Computed values

formula  space group  case  measured  functional  remark  result
ordered La2Ni3AuSi0.5Ge3.5  I-42m  +2% biaxial strain in the (001) plane  -  PBEsol  doubtful  total energy per atom referenced to zero strain 6.623 meV atom⁻¹
TiPd6Bi  P4/mmm  -  -  BEEF-vdW  -  mean density of states in a window of roughly ±0.2 eV centred on EF 0.570 states/eV per atom
CrVNbN3  I4mm  -  -  r2SCAN  doubtful  atomic volume 9.7 Å³/atom
Mg2GeO4  Fd-3m  -  -  TASK  -  directional harmonic mean hole mass ⟨1/mh*⟩⁻¹ 0.843 m0
Mn3CuAl4  Pmmm  -2.4% biaxial strain in the (001) plane  -  PBEsol  -  mean density of states in a window of roughly ±0.2 eV centred on EF 0.786 states/eV per atom; spin polarization ratio near the Fermi energy -53.09 %; max. atomic spin moment ms 1.876 μB; total energy per atom referenced to zero strain 17.26 meV atom⁻¹; avg. in-plane stress (+ = tension) -9.611 GPa
ZrPo  P63/mmc  -  volume 24.30 Å³/atom (diffraction)  r2SCAN  -  atomic volume 26.2 Å³/atom
IrPt12Ga3  P4/mmm  -  -  BEEF-vdW  doubtful: a missing or small moment may come from starting with too little spin, or none  max. atomic spin moment ms 0.000 μB
1T-NbSe2  P-3m1  -  -  HSE06+D3(BJ)  -  E_f -0.93 eV atom⁻¹
NaBiTa2O6  Fm-3m  -  -  MACE-MPA-0 (machine-learned potential)  without LO-TO splitting  highest Γ-point phonon frequency 794 cm^-1
CaLaAuCu  F-43m  -  -  HSE06  doubtful: it includes the strain energy of another functional's geometry  E_f -0.46 eV atom⁻¹
LiTiRhSn  F-43m  -  -  LDA  -  atomic volume 14.7 Å³/atom
BaMgAgGa  R3m  +1.2% uniaxial strain along [0001]  -  N12  -  atomic volume 27.8 Å³/atom